Calculated properties

r2SCAN predicts that La₃In₄Ge₂ [C2/m] (+1.5% isotropic strain within the (001) plane) has a cell volume per atom of 28.6 Å^3/atom.

PET-OMat-S (machine-learned potential) predicts that Hf₆ScGaN [P3m1] has a cell volume per atom of 19.5 Å^3/atom.

PBEsol gives Fe₅Co₆Ga [Cmmm] a cell volume per atom of 11.1 Å^3/atom.

PET-MAD-S 1.6 (machine-learned potential) predicts that Mg₅Au₃ [Cmmm] has a cell volume per atom of 18.4 Å^3/atom.

PET-OMat-S (machine-learned potential) gives Sc4ZrAg5 [P4/mmm] a cell volume per atom of 20.3 Å^3/atom.

optPBE-vdW predicts that HfTe [P4/nmm] (+2.4% isotropic strain within the (001) plane) has a cell volume per atom of 26.4 Å^3/atom.

SevenNet-0 (machine-learned potential) predicts that NbCo3Ge2 [P4/mmm] has a cell volume per atom of 12.8 Å^3/atom.

WC gives Co₂In₃ [P3̄m1] a cell volume per atom of 17.4 Å^3/atom.

PBEsol predicts that RhCo₃ [Imm2] has a cell volume per atom of 11.3 Å^3/atom.

SevenNet-l3i5 (machine-learned potential) gives BaIrPbO₆ [P312] a cell volume per atom of 17.0 Å^3/atom.

LDA predicts that theta-Al2Cu [I4/mcm] (-0.75% uniaxial strain along [100]) has a cell volume per atom of 14.0 Å^3/atom. In the lab, unstrained Al2Cu (I4/mcm) shows a volume of 14.96 Å³/atom (diffraction).

rev-vdW-DF2 gives HfZrSeO5 [Pm] (-1% uniaxial strain along [010]) a cell volume per atom of 13.4 Å^3/atom.

r2SCAN+D3(BJ) gives VSn2S4Se2 [Cm] (spins alternating (010) planes) a cell volume per atom of 22.9 Å^3/atom.

r2SCAN predicts that NbGaF3 [Pm-3m] has a cell volume per atom of 15.2 Å^3/atom.

PBEsol predicts that Hf3Zr2N4 [C2/m] has a cell volume per atom of 12.8 Å^3/atom.

MACE-MPA-0 (machine-learned potential) gives TaNb₃Co₄P₄ [Pm] a cell volume per atom of 12.8 Å^3/atom.

PET-MAD-S 1.6+D3(BJ) (machine-learned potential) predicts that LuTaO₄ [Cmc2₁] (uniaxial [001] strain of +3%) has a cell volume per atom of 12.9 Å^3/atom. In the lab, unstrained LuTaO4 (P2/c) shows a volume of 11.92 Å³/atom (diffraction).

r2SCAN+D3(BJ) gives C₆H₁₂N₂O₄ [P1̄] (under 4 GPa pressure) (remark: doubtful: the cell isn't fully relaxed) a cell volume per atom of 7.0 Å^3/atom. Experiment gives C6H12N2O4 (P-1) at ambient pressure a volume of 8.17 Å³/atom (120 K, diffraction).

optB88-vdW predicts that GaBP₂ [P4̄m2] has a cell volume per atom of 16.3 Å^3/atom.

r2SCAN predicts that Ir₅Au [Cmmm] (+1% isotropic strain within the (100) plane) has a cell volume per atom of 15.0 Å^3/atom.

PBEsol predicts that VTl₂F₄ [I4/mmm] has a cell volume per atom of 16.7 Å^3/atom.

SevenNet-l3i5 (machine-learned potential) predicts that TaV3B4 [Cm] (Imm2 order) has a cell volume per atom of 9.7 Å^3/atom.

r2SCAN predicts that HfTa₂VO₈ [C222] (under 9 GPa pressure) has a cell volume per atom of 12.4 Å^3/atom.

PBEsol predicts that YFe2CoC [P4/mmm] has a cell volume per atom of 11.6 Å^3/atom.

r2SCAN gives YTaNi₂Sn₂ [R3m] a cell volume per atom of 19.4 Å^3/atom.

PET-OMat-S+D3(BJ) (machine-learned potential) predicts that double perovskite Ba₂MgUO₆ has a cell volume per atom of 14.9 Å^3/atom.

r2SCAN predicts that Ti2TaNbCo4Al4 [Cm] (+3% biaxial strain in the (001) plane) has a cell volume per atom of 14.2 Å^3/atom.

MACE-MPA-0 (machine-learned potential) gives IrCo2 [P-3m1] a cell volume per atom of 12.4 Å^3/atom.

PET-OMat-S (machine-learned potential) gives rhombohedral La2MnNiO6 [R-3] a cell volume per atom of 12.0 Å^3/atom.

HSE06 gives Ba₂PbS₃ [P3̄m1] a cell volume per atom of 30.7 Å^3/atom.

PET-OMat-S (machine-learned potential) predicts that HfZr2Ni4Ge4 [Immm] (-0.5% uniaxial strain along [100]) has a cell volume per atom of 15.1 Å^3/atom.

HSE06 predicts that zeta′-Au₅Sn (+1.5% isotropic strain within the (0001) plane) has a cell volume per atom of 18.6 Å^3/atom. Experimentally, unstrained Au5Sn (R32) has a volume of 17.88 Å³/atom (diffraction).